First-principles data

Al2CdZr (P4/mmm)
functional: vdW-DF2
elastic tensor component C13: 44.64 GPa
elastic tensor component C33: 149.9 GPa
elastic tensor component C44: 46.46 GPa
Hill-averaged Poisson ratio: 0.241
polycrystalline longitudinal sound velocity: 5.210 km s⁻¹
transverse elastic wave velocity in the polycrystal: 3.042 km s⁻¹

AgCl6Na2Rh (Fm-3m)
functional: PET-OMAD-S (machine-learned potential)
min. optical phonon freq. at Γ (imag. as negative): -93.01 cm-1

Co3Ti (R-3m), on the lattice of WCo3
functional: r²SCAN
remark: doubtful
avg. NN distance r_NN: 2.466 Å
⟨d⟩ from the Ti site to its 12 NNs: 2.535 Å

Li2RhGa (F-43m), +1.2% biaxial strain in the (001) plane
functional: HSE12s
volume: 13 A^3/atom
experimental value: unstrained Li2RhGa (F-43m): volume = 13.72 Å³/atom (diffraction)

AgAuPd2Sn4 (P-3m1)
functional: GGA-PBEsol
formation enthalpy: -0.3 eV per atom

Si6S5 (C2/m)
functional: HSE
remark: doubtful: it includes the strain energy of another functional's geometry
formation enthalpy: 0.1 eV per atom

O3PbZr (Amm2)
functional: GGA-PBEsol
electron effective mass: 0.34 mₑ

CoCr4IrSi2 (P-4m2)
functional: GGA-PBEsol
remark: doubtful
min. optical phonon freq. at Γ (imag. as negative): 81.95 cm-1

O8PbRb2Se2 (R-3m)
functional: OFR2
calculated minimum direct energy gap: 3.856 eV

Cr4N3Si (P63/mmc)
functional: r²SCAN
remark: not the ground state
volume: 10 A^3/atom

B11 AuTi (P4/nmm), -3% biaxial strain in the (110) plane
functional: AM05
volume: 16 A^3/atom
experimental value: unstrained AuTi (Pm-3m): volume = 17.23 Å³/atom (diffraction)

MoS2Se4Sn2 (P3m1)
functional: HSE
near-Fermi-level density of states (DOS, window half-width ≈ 0.2 eV): 0.084 states/eV per atom

Ru2CoCu5 (P3m1)
functional: vdW-DF-C09
remark: doubtful: it includes the strain energy of another functional's geometry
formation enthalpy: 0.2 eV per atom

Hf2V3Rh (R-3m), +1% biaxial strain in the (0001) plane, other dimensions held
functional: r2SCAN+SOC
near-Fermi-level density of states (DOS, window half-width ≈ 0.2 eV): 0.562 states/eV per atom
elastic strain energy: 3.655 meV per atom
average in-plane stress (tensile positive): 3.735 GPa

SrPtGa2Si (I4mm)
functional: PET-MAD-S 1.6 (machine-learned potential)
formation enthalpy: -0.8 eV per atom

Pb2Se3 (C2/c)
functional: M06-SX
calculated minimum direct energy gap: 1.282 eV

BaLiSeF (P4/nmm)
functional: PET-MAD-S 1.6 (machine-learned potential)
min. optical phonon freq. at Γ (imag. as negative): 75.95 cm-1

LaY3Zn3Ga (R-3m), R-3m order with 25% unlike pairs
functional: HSE
calculated band gap: 0.0 eV

Co2Mn3Ni2Pt (Fmmm)
functional: HSE
remark: doubtful: the cell isn't fully relaxed
formation enthalpy: -0.3 eV per atom

FeNi2Ta (Amm2)
functional: PET-OMat-S (machine-learned potential)
remark: without LO-TO splitting
highest phonon wavenumber at q = 0 (without LO–TO splitting): 272 cm-1

CInNbTa (P-3m1)
functional: MACE-MPA-0 (machine-learned potential)
volume: 16 A^3/atom

Co2Fe2Si (R-3m), on the lattice of Fe2Co2Al
functional: HSE
calculated band gap: 0.0 eV

BaAsF (Cmcm)
functional: GGA-PBEsol
formation enthalpy: -2.4 eV per atom

HP2-S2Si (P21/c)
functional: HSE
calculated band gap: 3.9 eV